Computed values

Q: What does HSE06 hybrid DFT give for HfPd in P4/nmm (+1.5% biaxial strain in the (110) plane) (remark: doubtful)?
A: The average band velocity magnitude at EF is 3.045 10⁵ m/s.

Q: What does r2SCAN meta-GGA give for GaNiZr4 in P4/mcc, No. 124 (under 3 GPa)?
A: The unit cell dimension a is 6.574 Å, the c-axis length is 5.258 Å, the mass density is 7.209 g/cm^3, the average nearest-neighbor distance ⟨dNN⟩ is 2.707 Å, the distance from nickel to the closest atom in its first coordination shell is 2.629 Å and the maximum first-shell Ni–neighbour separation r_max is 2.745 Å.

Q: What does r2SCAN meta-GGA give for normal spinel Mg2SnO4 in Fd-3m?
A: The direction-averaged hole mass mh (harmonic mean) is 0.834 m_e.

Q: What does DFT (PBEsol) give for tellurium trioxide in P6_322, No. 182 (remark: doubtful: two programs disagree under PBEsol)?
A: The 193 nm extinction coefficient is 0.785.

Task: estimate the DFT-LDA result for Ba2IrCuAl4 in Amm2 (+2.4% biaxial strain in the (100) plane).
Answer: average DOS within approximately ±0.2 eV of the Fermi level 0.585 states/eV per atom

Q: What does GW (G0W0@HSE06) give for Cd5HgSTe5 in Pmm2, No. 25?
A: The calculated Eg (direct) is 1.306 eV and the median optical transition energy E_med is 5.116 eV.

Task: estimate the PET-OMat-S (machine-learned potential) result for K2P2Rb2Zn in R-3m, No. 166.
Answer: compression modulus 15 GPa

Q: What does PET-OMat-S+D3(BJ) (machine-learned potential) give for C2Cl4N3P in Cmcm, No. 63 (-1.5% biaxial strain parallel to (010))?
A: The mean atomic volume is 19.1 Å³/atom.

Task: estimate the PET-OMAD-S (machine-learned potential) result for Al2As3Ga2P in P3m1, No. 156.
Answer: mean atomic volume 22.2 Å³/atom

Task: estimate the MACE-MPA-0 (machine-learned potential) result for Fe4PtPd2Ni3 in P4mm.
Answer: minimum optical phonon frequency ω_min at the Γ point (imaginary modes negative) 51.04 cm^-1

Task: estimate the DFT (PBEsol) result for Ag2ClI5Na4 in C2/m, No. 12.
Answer: direction-averaged hole mass mh (harmonic mean) 0.654 m_e

Task: estimate the revTPSS result for ScAgAlSn in Pmmm (remark: doubtful: it includes the strain energy of another functional's geometry).
Answer: formation energy -0.43 eV atom⁻¹

Task: estimate the r2SCAN meta-GGA result for La3Rh4Si4 in Immm, No. 71.
Answer: mass density 7.248 g/cm^3, average nearest-neighbor distance ⟨dNN⟩ 2.622 Å, unit cell dimension a 4.152 Å, lattice parameter b 4.195 Å, c-axis length 24.75 Å and average distance from the Si site to its first coordination shell 2.430 Å

In experiments on unstrained Ba2FeMoO6 (Fm-3m), the ordered moment is 4.1 μB (for Fe, 10 K, neutron powder diffraction).
Task: estimate the rSCAN result for double perovskite barium ferromolybdate (-2.4% biaxial strain parallel to (110)).
Answer: average DOS within approximately ±0.2 eV of the Fermi level 0.172 states/eV per atom, near-EF spin polarization -100 % and maximum local spin moment 3.878 Bohr magnetons

Task: estimate the MACE-MPA-0 (machine-learned potential) result for AgNiPd4Sn2 in Amm2, No. 38.
Answer: mean atomic volume 16.4 Å³/atom

Q: What does WC give for LiPt2V in P4/mmm, No. 123?
A: The average DOS within approximately ±0.2 eV of the Fermi level is 0.690 states/eV per atom and the average band velocity magnitude at EF is 4.603 10⁵ m/s.